Calculations on a neutral aluminum-on-phosphorus antisite (Al_P) (next to 1 Al and 3 In) in In₂Al₅P₃Sb₄ in Cm (supercell size: 42 atoms) with GGA-PBEsol (remark: doubtful) yield a net spin moment of the cell of 0.123 μB and a largest spin moment on one atom of 0.015 μB.
Calculations on a neutral scandium-on-selenium antisite (Sc_Se) (next to 4 Sc and 2 Y) in YScSe₂ in P4/mmm (supercell size: 32 atoms) with LDA yield a density of states within about 0.4 eV of the Fermi level of 0.655 states/eV per atom.
With MACE-MPA-0 (machine-learned potential), we obtain for Hf₅ScRu₄Ni₂ in I4/mmm a formation energy of -0.67 eV per atom.
With optB88-vdW, we obtain for Sr3Bi2S4Te2 in R-3m a calculated widest gap near the Fermi level of 1.131 eV and a calculated gap between filled and empty levels of 1.131 eV.
In the lab, undoped PbSe (Fm-3m) shows a band gap of 0.27 eV (powder, diffuse reflectance). With r²SCAN, we obtain for substitutional lutetium on the lead site (Lu_Pb) in rock salt lead selenide in Fm3̄m (12.5% Lu substitution) a calculated widest gap near the Fermi level of 0.931 eV and a calculated gap between filled and empty levels of 0.000 eV.
With SevenNet-l3i5 (machine-learned potential), we obtain for NiAuSn₂ in Pmmn (remark: without LO-TO splitting) a highest zone-center phonon of 192 cm⁻¹.
With HSE, we obtain for the (101̄0) facet of Al₂C in P6₃/mmc (film thickness 13.5 Å) (remark: doubtful) a calculated band gap of 0.30 eV.
With r²SCAN, we obtain for a neutral zirconium-on-strontium antisite (Zr_Sr) in Sr₂ZrSnO₆ in C2/m (supercell size: 30 atoms) a calculated widest gap near the Fermi level of 2.209 eV and a calculated gap between filled and empty levels of 1.901 eV.
With r²SCAN, we obtain for a sheet of CoSe in R-3m (1 layer) a work function of 4.51 eV.
With HSE, we obtain for the (010) facet of ZnVO₃ in Cmcm (film thickness 5.1 Å) an electron affinity of 4.05 eV.
Calculations on a two-dimensional structure of ordered SnS₁.₅Se₀.₅ in P1̄ (1-layer) with PBEsol+D3(BJ) (remark: doubtful) yield a hole mass (harmonic mean over directions) of 0.456 m_e.
Calculations on the (110) facet of Ti₆C₅ in C2/m (film thickness 4.4 Å) with LDA yield a calculated band gap of 0.00 eV.
With r²SCAN+D4+SOC, we obtain for a two-dimensional structure of ordered InSbSe₁.₅Te₁.₅ in C2/m (1-layer) (remark: doubtful: it includes the strain energy of another functional's geometry) a formation energy of -0.28 eV per atom.
Calculations on ordered PtS₁.₅Se₀.₅ in Pm with HSE03 yield a calculated band gap of 0.69 eV.
With vdW-DF-C09, we obtain for substitutional lanthanum on the hafnium site (La_Hf) in dihafnium sulfide in P6₃/mmc (1 out of 16) (remark: doubtful: it includes the strain energy of another functional's geometry) a substitution energy of 1.49 eV.
Calculations on the (110) facet of BeCdO₂ in I4̄2d (film thickness 9.8 Å) with HSE03 yield a calculated smallest direct gap of 3.061 eV.